DFT results

compound & symmetry & case & method & remark & magnetic moment per atom [μ_B/atom] & observed \\
\hline
Fe (iron) & Fm$\bar{3}$m & - & PBE & doubtful & 1.0 & Fe (phase not stated): saturation moment per atom 2.2 μB (300 K, bulk value) \\
Rb3FeCo2F9 & P63/mmc & - & PBE+U & - & 0.4 & - \\
Ca2Fe2OS2F2 & I4/mmm & - & PBEsol & doubtful & 0.7 & - \\
MnFe$_{2}$Al & I4/mmm & (100) in-plane biaxial strain of -0.75% & PBE & - & 0.0 & unstrained MnFe2Al (Fm-3m): saturation moment per atom 0.295 μB (spontaneous magnetisation) \\
Heusler FeCo2Ge & Fm-3m & - & r2SCAN & - & 1.5 & saturation moment per atom 1.525 μB (polycrystal, magnetometry) \\
Bi$_{2}$FeAlO$_{6}$ & R$\bar{3}$ & (0001) in-plane biaxial strain of +1% & r2SCAN & - & 0.5 & - \\
rutile-type cobalt(II) fluoride & - & (001) in-plane biaxial strain of -3.6% & PBE & - & 0.0 & - \\
FePd2Ni3 & P4mm & - & vdW-DF & - & 0.9 & - \\